Computed values

Calculations on ordered W₀.₂₅Mo₀.₇₅SSe (P3m1) (+2% equibiaxial strain in (0001)) with GFN1-xTB (tight binding) (remark: doubtful: it relaxed to a cell whose proportions differ from the given one's by over 8%) yield a conduction-band effective mass of 0.87 m_e.

With PBE, we obtain for lithium hexafluorostannate (Li₂SnF₆) (P-31m) (under uniaxial strain of +1% in the [11-20] direction, other dimensions fixed) a conduction-band effective mass of 0.80 m_e.

With r2SCAN+rVV10, we obtain for rock-salt AgCl (Fm-3m) a conduction-band effective mass of 0.28 m_e. Experimentally, AgCl (Fm-3m) has an electron mass of 0.302 m_e.

Calculations on Ge4SSe2Te (Pm) (+2% biaxial strain in the (001) plane, other dimensions held) with PBEsol yield a conduction-band effective mass of 0.22 m_e.

With PBE, we obtain for sodium thiochromite (NaCrS₂) (C2/m) a conduction-band effective mass of 0.67 m_e.

Calculations on zirconium orthogermanate (ZrGeO₄) (I-4m2) with LDA yield a conduction-band effective mass of 0.60 m_e.

Calculations on ordered In₀.₅Al₀.₅As (P3m1) with PBEsol yield a conduction-band effective mass of 0.04 m_e.

With GLLB-SC, we obtain for C₉Ge₅SiSn₃ (P31m) (+2% equibiaxial strain in (0001)) a conduction-band effective mass of 0.34 m_e.

Calculations on CaZn2O3 (C2) with PBEsol yield a conduction-band effective mass of 0.30 m_e.

Calculations on AlNaTe₂ (I4/mcm) ((001) biaxial strain, ε_∥ = -1.5%, ε_⊥ = 0) with PBE yield a conduction-band effective mass of 0.28 m_e.

With PBEsol, we obtain for Al₃Ga₄Sb₇ (R3m) a conduction-band effective mass of 0.03 m_e.

Calculations on InO₃Sc (R3c) (-0.75% equibiaxial strain in (10-10)) with PBEsol yield a conduction-band effective mass of 0.39 m_e.

Calculations on CaGa2Se4 (I-4) with r2SCAN yield a conduction-band effective mass of 0.28 m_e.

With PBEsol, we obtain for KSbO3 (R-3) a conduction-band effective mass of 0.44 m_e.

Calculations on CLi (Immm) (-0.75% equibiaxial strain in (100)) with GLLB-SC (remark: doubtful) yield a conduction-band effective mass of 0.77 m_e.

With LDA, we obtain for BCa₃N₃ (P4/mmm) (uniaxial strain ε = +2.25% along [100]) a conduction-band effective mass of 0.35 m_e.